Simulation summary

crystal & symmetry & system & experiment & method & volume [A^3/atom] \\
\hline
3C-SiC & F-43m & at 2 GPa & SiC (F-43m) at ambient pressure: volume 10.35 Å³/atom (diffraction) & DFT-r2SCAN & 10.2 \\